First-principles data

| Formula | Space group | Functional | Remark | Result | experiment |
|---|---|---|---|---|---|
| rhombohedral Ba2O9SrW2 | R-3m | r2SCAN | - | ρ 7.494 g/cm³; mean nearest-neighbour (NN) spacing 2.081 angstrom; lattice parameter a 5.663 angstrom; lattice parameter c 20.92 angstrom; average distance between Ba and its 12 nearest neighbours 2.894 angstrom; average distance between Sr and its 12 nearest neighbours 2.783 angstrom | - |
| tetragonal Au3CuTa4Zr4 | I4mm | r2SCAN | without LO-TO splitting | highest phonon wavenumber at q = 0 (without LO–TO splitting) 201 1/cm | - |
| dolomite-type C2CdMgO6 | - | MACE-MPA-0+D3(BJ) (machine-learned potential) | - | volume per atom 10.5 Å^3/atom | volume = 10.30 Å³/atom (diffraction) |
| orthorhombic LaLiMgPd2 | F222 | HSE06 | - | volume per atom 20.6 Å^3/atom | - |